Zr2Te (Cmcm), +3% equibiaxial strain in (010) | MACE-MPA-0 (machine-learned potential) | V/N: 23 Å³ per atom
Sr2ZrIrO6 (C2/m), at 4 GPa | DFT-PBEsol | magnetic moment: 0.1 μB per atom
Cs4Pd2Te3Se (Cmc21), Cm order with 50% unlike pairs | optPBE-vdW | mh* (harmonic average over directions): 1.949 mₑ
C6H16O4P2 (P-1), at 4 GPa | rVV10 (remark: doubtful) | mh* (harmonic average over directions): 1.329 mₑ
CsHgTlCl6 (P312), uniaxially strained by +2% along [11-20] | DFT (r2SCAN) | strain energy Es: 0.342 meV per atom | σ (uniaxial, tension positive): 0.172 GPa
Ba2SrTi3O9 (Cm) | rigid-ion Morse (force field) (remark: doubtful) | lowest optical-branch frequency at the BZ center (negative for an imaginary mode): 91.33 cm^-1
BePbN2 (I-42d) | MACE-MPA-0 (machine-learned potential) | C44: 95.10 GPa | Poisson's ratio νH in the Hill approximation: 0.304 | polycrystalline longitudinal sound velocity: 5.440 km s⁻¹ | polycrystalline transverse sound velocity: 2.888 km s⁻¹ | Debye characteristic temperature from elastic data: 419.6 K
LaAuSe2 (Pnnm) | DFT (r2SCAN) | E_f: -1.5 eV per atom
AuGeSb (F-43m) | WC | mean density of states in a window of roughly ±0.2 eV centred on EF: 0.281 states/eV per atom | average vF: 8.008 10⁵ m/s
CsICl6 (R-3) | DFT (r2SCAN) | V/N: 31 Å³ per atom
C2H9N11O8 (C2/c), at 1.5 GPa | r²SCAN+D3(BJ) (remark: doubtful: two programs disagree under rVV10) | lattice parameter c: 12.22 Å [lab value: C2H9N11O8 (C2/c): a = 11.682, b = 8.145, c = 13.002 Å (single crystal, 85 K, single-crystal X-ray diffraction, on the paper's own axes)]
Hf4Co2Cu (R-3m), uniaxially strained by -1.2% along [0001] | optB88-vdW | calculated E_gap: 0.0 eV
Ta3Os (Pm-3n), uniaxially strained by -0.75% along [110] | DFT (LDA) | mean density of states in a window of roughly ±0.2 eV centred on EF: 0.592 states/eV per atom
θ-Al2O3 (C2/m), +1.12% shear strain between [100] and [010] | DFT (r2SCAN) (remark: doubtful: the differences between the cells may be largely numerical noise or rounding) | average electron effective mass: 0.39 mₑ
Cu2CaSiSSe3 (Cm) | DFT (r2SCAN) | V/N: 22 Å³ per atom
La2RhIn4Pb2 (I4/mmm) | DFT-PBEsol (remark: without LO-TO splitting) | top zone-centre optical mode: 188 cm^-1
FeTaTe3 (P21/m), FM spin arrangement | rev-vdW-DF2 | V/N: 25 Å³ per atom [lab value: FeTaTe3 (P21): volume 25.28 Å³/atom (diffraction)]
BaZnGeS4 (P21/m) | PET-OMAD-S (machine-learned potential) (remark: without LO-TO splitting) | top zone-centre optical mode: 421 cm^-1
H4NiO2F2 (C2/m) | BEEF-vdW | max. atomic spin moment ms: 1.699 Bohr magnetons
Hg3Zn2Te5 (R-3m) | DFT (r2SCAN) | calculated E_gap: 0.0 eV
Ru3Ni2Co2 (C2/m) | DFT-PBEsol | mean density of states in a window of roughly ±0.2 eV centred on EF: 1.411 states/eV per atom | electron spin polarization in an energy window around EF: -13.03 % | max. atomic spin moment ms: 1.215 Bohr magnetons
TiMoCo3Pt3 (P-4m2), (001)-plane biaxial strain: -2.25%, cell clamped out of plane | DFT-PBEsol | mean density of states in a window of roughly ±0.2 eV centred on EF: 0.922 states/eV per atom | electron spin polarization in an energy window around EF: -37.64 % | max. atomic spin moment ms: 1.260 Bohr magnetons | mean biaxial stress (tension positive): -14.58 GPa
Ni8In (I4/mmm), NM calculation | DFT (r2SCAN) | V/N: 11 Å³ per atom
HfZrMoS6 (P-31c) | HSE06+D3(BJ) | max. atomic spin moment ms: 1.721 Bohr magnetons